Calculated properties

| Formula | Space group | Theory | Formation energy per atom [eV per atom] | experimental value |
|---|---|---|---|---|
| tetragonal CaSiB3 | #127 | r2SCAN | -0.41 | - |
| Ni2P2O7 | C2/m | r2SCAN+U | -2.09 | - |
| CsRbCa2F6 | Fm-3m | r2SCAN0 | -3.79 | - |
| orthorhombic YReB2 | #62 | r2SCAN | -0.58 | - |
| Cs3AuTe | P4/nmm | PBE | -0.74 | - |
| orthorhombic PbFeU6O16 | #44 | r2SCAN+U+rVV10 | -3.25 | - |
| tetragonal CsCuMg2Se3 | #131 | HSE06 | -1.12 | - |
| Zr2Ti2MoCu | P4/nmm | r2SCAN | -0.07 | - |
| BaMgSiO4 | P63 | r2SCAN | -3.16 | - |
| sanbornite (barium disilicate) | - | HSE06 | -3.05 | formation enthalpy -2553.1 kJ/mol (298 K) |
| hexagonal KScTe2 | #194 | r2SCAN+rVV10 | -1.48 | - |
| trigonal Sb2Te2S | #164 | r2SCAN+D4 | -0.18 | - |
| orthorhombic USc2Hf2Pt5 | #63 | r2SCAN | -1.15 | - |
| post-perovskite Mn2O3 | Cmcm | r2SCAN+U+rVV10 | -1.93 | Mn2O3 (cubic, Ia-3): formation enthalpy -2.013 eV/atom (293 K) |
| orthorhombic Li2BaGe | #59 | r2SCAN+rVV10 | -0.48 | - |
| rhombohedral common salt (NaCl) | #160 | LDA | -1.88 | NaCl (Fm-3m): formation enthalpy -411 kJ/mol, or -2.13 eV/atom (298 K, thermochemical table) |
| IrBe3 | I4/mmm | PBEsol | -0.45 | - |
| tetragonal iron trigallide (FeGa3) | #136 | r2SCAN | -0.10 | formation enthalpy -99.2 kJ/mol (powder, 298 K, direct synthesis calorimetry) |
| orthorhombic beryllium silicon nitride (BeSiN2) | #29 | r2SCAN | -1.40 | - |
| Tl2HgTe2 | Pbam | r2SCAN+rVV10 | -0.22 | - |
| orthorhombic HfTi2N3Br3 | #59 | r2SCAN+D3 | -1.69 | - |
| tetragonal YMnAl | #129 | r2SCAN | -0.33 | - |
| LaRuAsO | P4/nmm | r2SCAN | -2.10 | - |
| monoclinic Sr6Lu17AgO32 | #6 | HSE06 | -3.36 | - |